Task: estimate the GGA-PBEsol result for a two-dimensional crystal of As1 Sb1 Se1 Te2 (on the lattice of SbScSeTe2).
Answer: average distance from each atom to its closest neighbor 2.870 Å, vertical distance between the top and bottom atoms 6.740 Å and ⟨d⟩ from the As site to its 6 NNs 2.825 Å

Task: estimate the GGA-PBE result for orthorhombic Mn-Fe-Ni compound MnFeNi₂ (space group Pmmm, no. 47).
Answer: DOS near EF (about ±0.4 eV) 0.823 states/eV per atom and maximum spin magnetic moment on a single atom 3.433 Bohr magnetons

Task: estimate the r2SCAN meta-GGA result for ScPb2SbO6 (space group P4/mmm) (P4/mmm order with 67% unlike pairs).
Answer: volumetric mass density 8.404 g/cm^3 and average distance from each atom to its closest neighbor 2.157 Å

Task: estimate the PBE+U result for rhombohedral lead iron zirconium oxide (PbFe₂ZrO₆) (space group R3, no. 146).
Answer: maximum spin magnetic moment on a single atom 4.143 Bohr magnetons

Q: What does MACE-MPA-0 (machine-learned potential) give for CuZn3O4 (space group P3m1)?
A: The mean atomic volume is 12.3 A^3/atom.

Q: What does GGA-PBE give for orthorhombic calcium iron indium germanide (CaFeIn₃Ge) (space group Cmcm, no. 63)?
A: The formation energy from the elements is -0.06 eV/atom.

Task: estimate the r2SCAN meta-GGA result for TiRuCN (space group R3m).
Answer: DOS near EF (about ±0.2 eV) 0.585 states/eV per atom and ⟨vF⟩ 2.762 10⁵ m/s

Task: estimate the GGA-PBEsol result for cubic Al4 P1 Sb3 (space group P4̄3m, no. 215).
Answer: compression modulus 60 GPa

Task: estimate the GGA-PBEsol result for LiAuSb (space group P-43m).
Answer: formation energy from the elements -0.22 eV/atom

Task: estimate the SevenNet-0+D3(BJ) (machine-learned potential) result for rhombohedral barium aluminum zirconium oxide (BaAl₂ZrO₆) (space group R32, no. 155) (remark: without LO-TO splitting).
Answer: ω_max(Γ) 777 1/cm

Task: estimate the PBE+U result for triclinic nickel tantalum oxide (Ni₃Ta₂O₈) (space group P1̄, no. 2).
Answer: length of lattice vector a 5.106 Å, b-axis lattice constant 5.708 Å and unit cell dimension c 5.928 Å

Task: estimate the GGA-PBE result for zabuyelite (lithium carbonate) (space group C2/c, no. 15) (-0.75% biaxial strain in the (100) plane).
Answer: lowest ω_opt(Γ) (< 0 if imaginary) 94.78 1/cm, mean high-frequency relative permittivity 2.398 and n_avg (long-wavelength limit, mean over directions) 1.548
In experiments on unstrained Li2CO3 (monoclinic, C2/c), the refractive index is 1.43 (at 589 nm, lower of two listed values).

Task: estimate the AM05 result for monoclinic tantalum niobium oxide (TaNbO₅) (space group P2₁/m, no. 11) (remark: doubtful: it includes the strain energy of another functional's geometry).
Answer: energy relative to the ordered P2/m structure 0.275 meV/atom

Q: What does PBE+D3(BJ) give for rhombohedral indium monotelluride (space group R3m, no. 160)?
A: The compression modulus is 24 GPa.
In the lab, InTe (I4/mcm) shows a bulk modulus of 28.7 GPa (high-pressure diffraction).

Q: What does revTPSS give for monoclinic niobium titanium nitride (Nb₂TiN₃) (space group P2/m, no. 10)?
A: The DOS near EF (about ±0.4 eV) is 0.466 states/eV per atom.

Q: What does r²SCAN+rVV10 give for monoclinic Ta-Mo-Cu-Al compound TaMo₂CuAl₇ (space group Cm, no. 8) (remark: doubtful: it includes the strain energy of another functional's geometry)?
A: The formation energy from the elements is -0.26 eV/atom.

Task: estimate the MACE-MPA-0 (machine-learned potential) result for trigonal magnesium copper oxide (MgCuO₂) (space group P3m1, no. 156).
Answer: elastic tensor component C44 24.92 GPa

Task: estimate the PET-OMAD-S (machine-learned potential) result for orthorhombic Ti-Ta-W-Mo compound TiTaWMo (space group Cmm2, no. 35) (+0.8% biaxial strain in the (010) plane).
Answer: strain energy 1.487 meV/atom and average in-plane stress (σxx + σyy)/2 (tensile > 0) 1.830 GPa

Task: estimate the PET-MAD-S 1.6 (machine-learned potential) result for monoclinic zirconium hafnium oxide (ZrHfO₄) (space group P2/c, no. 13).
Answer: mean atomic volume 14.2 A^3/atom

Task: estimate the GGA-PBEsol result for trigonal Ag1 F2 H1 Li2 (space group P3̄m1, no. 164) (remark: doubtful).
Answer: DOS near EF (about ±0.2 eV) 0.083 states/eV per atom

Task: estimate the DFT-LDA result for hexagonal vanadium nitride (space group P6₃/mmc, no. 194) (-3% biaxial strain in the (0001) plane).
Answer: DOS near EF (about ±0.2 eV) 0.315 states/eV per atom, ⟨vF⟩ 3.409 10⁵ m/s, strain energy 34.84 meV/atom and average in-plane stress (σxx + σyy)/2 (tensile > 0) -24.66 GPa

Q: What does PBE+U give for cubic Ge4 Mn3 O12 Sr1 (space group Im3̄, no. 204)?
A: The formation energy from the elements is -2.15 eV/atom.

Task: estimate the vdW-DF2 result for monoclinic Ge3 Pd3 Pt1 Si1 (space group Pm, no. 6).
Answer: DOS near EF (about ±0.2 eV) 0.375 states/eV per atom

Task: estimate the GGA-PBEsol result for tetragonal strontium titanium tin oxide (Sr₂TiSnO₆) (space group P4/mmm, no. 123).
Answer: theoretical minimum direct band gap 2.269 eV

Q: What does PBE0 give for cubic indium fluoride (space group Pm3̄m, no. 221) (on the lattice of ScF3)?
A: The theoretical minimum direct band gap is 8.607 eV.
Measurements on unstrained InF3 (R-3c) find a band gap of 8.2 eV.

Task: estimate the GGA-PBE result for trigonal Al3 P2 Sb1 (space group P3m1, no. 156).
Answer: Hill shear modulus 38.86 GPa, polycrystalline Young's modulus (Hill) 97.81 GPa, elastic tensor component C11 125.0 GPa, elastic tensor component C12 40.20 GPa and elastic tensor component C13 34.38 GPa

Q: What does PET-OMAD-S (machine-learned potential) give for SnOS (space group P213)?
A: The mean atomic volume is 15.6 A^3/atom.

Task: estimate the GGA-PBEsol result for Al2PSb (space group R3m).
Answer: mean atomic volume 24.6 A^3/atom

Task: estimate the GGA-PBEsol result for vacancy-ordered double perovskite cesium hexachlorotungstate(IV).
Answer: DOS near EF (about ±0.2 eV) 1.326 states/eV per atom

Task: estimate the GGA-PBEsol result for Sc2MnSe4 (space group Fd-3m) (-4.5% uniaxial strain along [001]).
Answer: net spin moment 0.71 μB/atom
Measurements on unstrained Sc2MnSe4 (Fd-3m) find a saturation moment per atom of 0.6786 μB (single crystal, in a saturating field, 0.5 K, pulsed-field magnetization to 23 T).

Task: estimate the PBE0 result for tetragonal rubidium tetrachloropalladate (space group P4/mmm, no. 123) (+2.4% biaxial strain in the (001) plane).
Answer: theoretical minimum direct band gap 3.908 eV

Q: What does rigid-ion Morse (force field) give for orthorhombic Ge1 O4 Sn1 (space group Cmmm, no. 65) (-0.5% biaxial strain in the (001) plane)?
A: The mean atomic volume is 10.6 A^3/atom.